Simulation summary

compound; symmetry; case; method; remark; mean atomic volume [A^3/atom]; measured
P₂YZr; R3̄m; -; rMS-RPBEl; -; 20.5; -
cesium aluminate; I4₁/amd; -; M06-SX; -; 16.7; CsAlO2 (Fd-3m): volume = 16.60 Å³/atom (diffraction)
Al₂GaN₂P; Cm; +2.4% (100) biaxial strain; PET-OMat-S (machine-learned potential); -; 14.2; -
ordered GeS₀.₅Se₁.₅; C2; -; PET-OMat-S (machine-learned potential); -; 28.9; -
ordered ZnS₀.₆Se₀.₂Te₀.₂; R3m; +3% (101̄0) biaxial strain; HSE06; -; 23.1; -
AgAl7; Fmmm; -; LDA; -; 15.9; -
CaGe₃S₄; Pm; -1.2% (010) biaxial strain; LDA; doubtful: the cells may differ in a second way, such as a distortion that only some of them made, so their differences needn't come from the stated change; 19.2; -
Ni6HfAl; P-6m2; -; MACE-MPA-0 (machine-learned potential); -; 12.2; -
CV₂; P3̄m1; uniaxial strain ∥ [0001]: +3%; GFN1-xTB (tight binding); -; 10.9; unstrained CV2 (Pbcn): volume = 10.99 Å³/atom (diffraction)
PtRuZnZr; Pmmm; -; SG4; -; 15.3; -
CSi₅; P3m1; 2 GPa; PBEsol; -; 16.2; -
Al2SeS; P2/m; -; r2SCAN+D3(BJ); -; 23.4; -